hybrid DFT (HSE06) predicts that Cs2Ca2PAs in P4mm, tetragonal has an onset of strong absorption (10 per μm) of 2.909 eV, a reflectance at 589 nm of 21.90 %, a refractive index at 589 nm of 2.759, an extinction coefficient at 589 nm of 0.000, a refractive index at 193 nm of 0.796 and an extinction coefficient at 193 nm of 1.444. EAM (force field) predicts that Ag6Cu in C2/m, monoclinic has a shear modulus (Hill average) of 30.09 GPa, a Young's modulus (Hill average) of 82.75 GPa, a Poisson's ratio (Hill average) of 0.375, a longitudinal speed of sound in a polycrystal of 3.819 km/s, a transverse speed of sound in a polycrystal of 1.709 km/s and an elastic Debye temperature of 226.1 K. DFT (r2SCAN) gives Ni in Pm-3n, cubic a density of states within about 0.2 eV of the Fermi level of 1.955 states/eV per atom, a spin polarisation near the Fermi level of -85.87 % and a largest spin moment on one atom of 0.759 μB. As measured, Ni (Fm-3m) has an ordered moment of 0.6 μB (for Ni, reduced to saturation at 0 K). DFT (PBEsol) predicts that Co2Ag in I4/mcm has a density of 9.028 g/cm³, a mean distance to the nearest neighbour of 2.252 Å, a lattice constant a of 5.708 Å, a lattice constant c of 5.098 Å and a mean distance from the Ag site to its 10 nearest neighbours of 2.570 Å.